First-principles data

CsCl-type ZrCu, (111) in-plane biaxial strain of -2% by DFT (PBEsol) → volume 16.5 Å³/atom
BiIn3Se2Te4, sheet by DFT (r2SCAN) (remark: doubtful) → ionization energy 5.70 eV
hexagonal AlBNP [#187], under uniaxial strain of +2% in the [11-20] direction by HSE06@PBE → computed smallest direct gap 0.871 eV
Ga4AsSb3 [R3m] by DFT (PBEsol) → volume 27.1 Å³/atom
tetragonal WGeSi [#107], (001) in-plane biaxial strain of +1% by DFT (r2SCAN) → density of states within about 0.2 eV of the Fermi level 0.115 states/eV per atom
trigonal ordered Ge0.2Si0.8C [#156] by DFT (r2SCAN) → mean electron mass 0.37 m_e
cubic ordered BaZr0.5Ti0.5O3 [#225] by optB88-vdW → computed band gap 2.31 eV; vs experiment: BaZr0.5Ti0.5O3 (alloy, Pm-3m): band gap = 3.3 eV (diffuse reflectance)
Ge3SeTe2 [C2/m], at 2 GPa by DFT (r2SCAN) → volume 24.3 Å³/atom